DFT results

crystal & symmetry & case & lab value & functional & calculated lowest direct band-gap energy E$_{dir}$ [eV] \\
\hline
CaMgSn2O6 & Imm2 & - & - & WC & 1.990 \\
monoclinic AgSbO$_{2}$ & C2/c & in the NaSbO$_{2}$ lattice & - & hybrid DFT (HSE06) & 2.199 \\
tetragonal SnSc$_{2}$MgN$_{4}$ & I-42m & - & - & DFT (LDA) & 2.647 \\
hexagonal delafossite CuScO$_{2}$ & - & [1-100] axis strained uniaxially by -2% & unstrained CuScO2 (3-layer polytype, R-3m): optical gap = 3.88 eV (powder, UV-vis absorption spectra) & hybrid DFT (HSE06) & 3.721 \\
orthorhombic TiLiKRbOF$_{5}$ & Imm2 & - & - & DD-r²SCANH+SOC & 9.081 \\
tetragonal Hg$_{3}$Zn$_{2}$Te$_{5}$ & I-4m2 & - & - & r²SCAN0 & 1.468 \\
Mg3HgS4 & P-43m & - & - & GW (G0W0@PBE) & 3.212 \\
Al4PAs2Sb & P-42m & +2.4% uniaxial strain along [110], other dimensions held & - & DSH & 1.251 \\
rhombohedral Ga$_{2}$In$_{3}$AsSb$_{4}$ & R3m & - & - & PBEsol0+SOC & 0.496 \\
rhombohedral VBiSrBaO$_{6}$ & R3 & in the BaSrBiSbO$_{6}$ lattice & - & LC-ωPBE & 8.239 \\
Li2CdSiSe4 & I-4 & -0.8% uniaxial strain along [100] & - & r²SCAN50 & 5.918 \\
orthorhombic AlInSc$_{2}$N$_{4}$ & Cmmm & - & - & DFT (LDA) & 0.817 \\
CsAlSe3 & Cc & +1.6% biaxial strain in the (001) plane, other dimensions held & - & DFT-PBEsol & 1.826 \\
orthorhombic GaInAs$_{2}$ & Pmc2$_{1}$ & - & Ga0.5In0.5As (alloy, F-43m): band gap = 0.75 eV & hybrid DFT (HSE06) & 0.712 \\
Zr2SnS2Se4 & P3m1 & - & - & r²SCAN+D3(BJ) & 1.189 \\
Hg2BeSeTe2 & Imm2 & at 3 GPa & - & DFT (r2SCAN) & 0.293 \\